{"compound": "Ni8Zn", "space_group": "I4/mmm", "system": "+2% uniaxial strain along [110]", "method": "SOGGA", "magnetic moment [μB per atom]": 0.41}
{"compound": "Hf2Re3Fe", "space_group": "R-3m", "method": "DFT-r2SCAN", "magnetic moment [μB per atom]": 0.51}
{"compound": "Cu2 Si2 U1", "space_group": "#129", "method": "HSE12s", "magnetic moment [μB per atom]": 0.43, "lab value": "Cu2 Si2 U1 (I4/mmm): saturation moment per atom = 0.31 μB (single crystal, 4.2 K, magnetisation)"}
{"compound": "Mo1 S6 Ti1 V1", "space_group": "#156", "method": "MS0", "magnetic moment [μB per atom]": 0.11}
{"compound": "Co1 Mn1 S4 V1", "space_group": "#8", "system": "spiral order, spins rotating in 120° steps", "method": "DFT-PBEsol", "magnetic moment [μB per atom]": 0.00}
{"compound": "Au5 Fe1 Pt1 Rh1", "space_group": "#25", "method": "DFT (LDA)", "magnetic moment [μB per atom]": 0.51}
{"compound": "Ni7 Sn1", "space_group": "#187", "method": "DFT-PBEsol", "magnetic moment [μB per atom]": 0.29}
{"compound": "inverse trirutile Cr2TeO6", "system": "opposite spins on successive (100) layers", "method": "MS2", "magnetic moment [μB per atom]": 0.00}
{"compound": "ε-tricobalt nitride", "system": "magnetic ordering: ferromagnetic", "method": "DFT (LDA)", "magnetic moment [μB per atom]": 0.69}
{"compound": "Co1 Ga1 Mn1 Ru1", "space_group": "#160", "system": "lattice fixed to that of MnRuIrGa", "method": "DFT-HSE06", "magnetic moment [μB per atom]": 0.30}
{"compound": "Co1 Cs1 S2", "space_group": "#71", "system": "-2.25% biaxial strain in (100), no Poisson relaxation", "method": "SOGGA", "magnetic moment [μB per atom]": 0.21}
{"compound": "Mn1 Ni4 Pd2 Pt1", "space_group": "#123", "method": "DFT-PBEsol", "magnetic moment [μB per atom]": 0.84}
{"compound": "V4CuTe8", "space_group": "F-43m", "method": "DFT-PBEsol", "magnetic moment [μB per atom]": 0.47}
{"compound": "Mo2 S8 Ta1 V1", "space_group": "#156", "method": "DFT-r2SCAN", "magnetic moment [μB per atom]": 0.13}
{"compound": "Fe1 Ga4", "space_group": "#123", "method": "DFT-r2SCAN", "magnetic moment [μB per atom]": 0.42}
{"compound": "Co1 Fe3 Si4", "space_group": "#146", "system": "(0001) biaxial strain, ε = +1.2%", "method": "OFR2", "magnetic moment [μB per atom]": 0.36}
{"compound": "SrCoNi3O8", "space_group": "R-3m", "method": "DFT-HSE06", "magnetic moment [μB per atom]": 0.08}
{"compound": "Ge1 Mn1 Rh1 Ru1", "space_group": "#216", "system": "(001) biaxial strain, ε = -1%", "method": "DFT (LDA)", "magnetic moment [μB per atom]": 1.00}
{"compound": "Fe3 Pd3 Pt2", "space_group": "#166", "system": "lattice fixed to that of Co3Pt2Fe3", "method": "DFT-r2SCAN", "magnetic moment [μB per atom]": 1.37}
{"compound": "Na3CrH6", "space_group": "C2/m", "system": "-1% biaxial strain in the (001) plane", "method": "DFT (LDA)", "magnetic moment [μB per atom]": 0.30}
{"compound": "Np1 Si3", "space_group": "#123", "method": "PBEsol+D3(BJ)", "magnetic moment [μB per atom]": 0.00}
{"compound": "Mn7 Pd9", "space_group": "#139", "system": "(110) biaxial strain, ε = +1.2%", "method": "DFT-PBEsol", "remark": "not the ground state", "magnetic moment [μB per atom]": 1.93}
{"compound": "F6 Ge1 Mn1", "space_group": "#2", "method": "HSEsol", "magnetic moment [μB per atom]": 0.00}
{"compound": "bilayer strontium ruthenate (Sr3Ru2O7)", "space_group": "#139", "system": "+2% biaxial strain in (110), no Poisson relaxation", "method": "r2SCAN+D3(BJ)", "magnetic moment [μB per atom]": 0.34}